{"formula": "In₄B₂As₃Sb₃", "sg": "P3m1, trigonal", "xc": "optB86b-vdW", "remark": "doubtful: it includes the strain energy of another functional's geometry", "formation energy from the elements [eV per atom]": 0.35}
{"formula": "Mg₃Cd₂O₅", "sg": "R3̄m, rhombohedral", "xc": "r2SCAN meta-GGA", "lowest q = 0 optical phonon frequency ν_opt (minus sign if imaginary) [1/cm]": 76.39, "average κL at room temperature [W m⁻¹ K⁻¹]": 8.575, "κ_lat ⊥ c at room temperature [W m⁻¹ K⁻¹]": 9.934, "c-axis phonon thermal conductivity κph at room temperature [W m⁻¹ K⁻¹]": 5.856, "mean κ_lat of the monoisotopic crystal at room temperature [W m⁻¹ K⁻¹]": 8.831}
{"formula": "Cu₃AsS₄", "sg": "P4̄3m, cubic", "xc": "rMS-RPBEl", "V/N [Å³/atom]": 18.6, "experiment": "Cu3AsS4 (Pmn21): volume 18.27 Å³/atom (diffraction)"}
{"formula": "Na₂MgZrTe₄", "sg": "P2/m, monoclinic", "xc": "r2SCAN meta-GGA", "formation energy from the elements [eV per atom]": -1.10}